Computed values

[PET-OMat-S (machine-learned potential)] Co2NiAl intermetallic (P4/mmm), -2% [110] uniaxial strain (remark: without LO-TO splitting): top zone-centre optical mode = 361 cm⁻¹
[PET-OMAD-S (machine-learned potential)] ordered Sn0.2Si0.4Ge0.4 (Cm), at a pressure of 1 GPa (remark: without LO-TO splitting): top zone-centre optical mode = 394 cm⁻¹
[SevenNet-0 (machine-learned potential)] aluminum iron oxide AlFeO3 (Amm2) (remark: not the ground state; without LO-TO splitting): top zone-centre optical mode = 659 cm⁻¹
[DFT (PBEsol)] chalcopyrite ZnGeAs2 (I-42d), +2.4% biaxial strain in the (110) plane (remark: without LO-TO splitting): top zone-centre optical mode = 260 cm⁻¹ [experiment: unstrained ZnGeAs2 (I-42d): highest zone-centre phonon 276 cm⁻¹ (room-temperature micro-Raman)]
[DFT (r2SCAN)] lead gold oxide Pb5Au2O8 (I4/mmm), fixed Ba5Au2O8 cell (remark: without LO-TO splitting): top zone-centre optical mode = 500 cm⁻¹
[DFT (PBEsol)] ordered Hf0.5Zr0.5B (P4/mmm) (remark: without LO-TO splitting): top zone-centre optical mode = 557 cm⁻¹
[HSE06+D3(BJ)] 4Hb-tantalum disulphide (P6_3/mmc), -2.25% isotropic strain within the (11-20) plane (remark: without LO-TO splitting): top zone-centre optical mode = 428 cm⁻¹ [experiment: unstrained TaS2 (2H, P63/mmc): highest zone-centre phonon 404 cm⁻¹ (single crystal, 300 K, Raman spectroscopy)]
[DFT (PBEsol)] lanthanum tin selenide La4SnSe3 (I4/mmm), -0.8% [100] uniaxial strain (remark: without LO-TO splitting): top zone-centre optical mode = 186 cm⁻¹
[DFT (PBEsol)] tungsten digermanide (I4/mmm) (remark: without LO-TO splitting): top zone-centre optical mode = 269 cm⁻¹
[DFT (PBEsol)] LiSnAs (R-3m), -3% biaxial strain in the (10-10) plane (remark: without LO-TO splitting): top zone-centre optical mode = 360 cm⁻¹
[r²SCAN+D3(BJ)] mercury(II) selenide (Pnma), -2.25% equibiaxial strain in (100), other strain components zero (remark: without LO-TO splitting): top zone-centre optical mode = 205 cm⁻¹ [experiment: unstrained HgSe (F-43m): highest zone-centre phonon 133 cm⁻¹ (90 K, Raman scattering)]
[DFT (r2SCAN)] cadmium zinc selenide CdZn2Se3 (Imm2), at a pressure of 4 GPa (remark: without LO-TO splitting): top zone-centre optical mode = 241 cm⁻¹
[DFT (r2SCAN)] ordered Al0.5In0.5N (Pmn2_1) (remark: without LO-TO splitting): top zone-centre optical mode = 741 cm⁻¹
[DFT (PBEsol)] CuAlGe (F-43m) (remark: without LO-TO splitting): top zone-centre optical mode = 276 cm⁻¹
[DFT (r2SCAN)] tantalum tin selenide TaSnSe2 (P-6m2), -1.5% [1-100] uniaxial strain (remark: without LO-TO splitting): top zone-centre optical mode = 281 cm⁻¹
[PET-OMAD-S (machine-learned potential)] In5B2AsSb6 (R3m) (remark: without LO-TO splitting): top zone-centre optical mode = 569 cm⁻¹